LiBO2 (lithium metaborate) (I-42m, tetragonal); r2SCAN+rVV10; mean atomic volume 13.1 Å3/atom; vs observed: LiBO2 (P21/c): volume 9.26 Å³/atom (diffraction)